First-principles data

| Compound | Symmetry | Case | Method | Remark | Result | expt. |
|---|---|---|---|---|---|---|
| Si7C3Ge4 | Imm2, orthorhombic | at p = 10 GPa | PBEsol | - | calculated E_g 0.0 eV | - |
| GeBiGaTe4 | I-4m2 | - | PET-OMat-S (machine-learned potential) | without LO-TO splitting | highest-frequency Γ mode without LO–TO splitting 184 cm⁻¹ | - |
| Sc2In3B3N8 | Pm, monoclinic | - | PBEsol | - | hole effective mass (harmonic mean over directions) 0.586 m₀ | - |
| KNaTe | Pnma, orthorhombic | using the KNaSe cell parameters | PBEsol | without LO-TO splitting | highest-frequency Γ mode without LO–TO splitting 225 cm⁻¹ | - |
| Ga2PAs | P-4m2, tetragonal | - | PET-MAD-S 1.6 (machine-learned potential) | - | bulk modulus B 70 GPa | - |
| magnesium tin nitride | P3m1, trigonal | - | HSE06 | - | calculated direct gap E_g,dir 0.720 eV | MgSnN2 (alloy, Fm-3m): band gap 2.3 eV |
| lanthanum niobate | P2/c, monoclinic | - | r2SCAN | - | calculated E_g 3.8 eV | LaNbO4 (monoclinic fergusonite, C2/c): band gap 4.35 eV (powder, UV-vis diffuse reflectance) |
| AgNbO2S | Ima2 | - | PBEsol | - | V/N 15 Å³/atom | - |
| monoclinic hafnium oxide | - | - | AM05 | - | calculated E_g 4.0 eV | band gap 5.9 eV |
| InGaS2 | - | 2D sheet | HSE06@PBE | doubtful | valence band maximum below the vacuum level 7.0 eV | - |
| Y2Mg3Ag5 | Amm2 | on the lattice of Y2Mg3Cd5 | r2SCAN | - | density of states N(E) averaged over approximately E_F ± 0.2 eV 0.662 states/eV per atom | - |
| Cs2FCl | R-3m, rhombohedral | - | PBE | - | min. optical phonon freq. at Γ (imag. as negative) 42.26 cm⁻¹ | - |
| MnS | P63/mmc | - | PBE | not the ground state | total magnetic moment per atom 1.1 Bohr magnetons per atom | - |
| TiBiFe2O6 | R3, rhombohedral | under uniaxial strain of +2.4% in the [1-100] direction | PBEsol | not the ground state | total magnetic moment per atom 0.9 Bohr magnetons per atom | - |
| W3TaS4Se4 | P3m1, trigonal | +0.8% (0001) biaxial strain | GFN1-xTB (tight binding) | - | density of states N(E) averaged over approximately E_F ± 0.4 eV 0.281 states/eV per atom; E_strained − E_unstrained 1.434 meV per atom; average in-plane normal stress (+ tensile, − compressive) 1.604 GPa | - |
| HfMo | P-6m2, hexagonal | using the HfV cell parameters | LAK | - | density of states N(E) averaged over approximately E_F ± 0.2 eV 1.120 states/eV per atom; mean carrier speed at the Fermi energy 3.857 10⁵ m/s | - |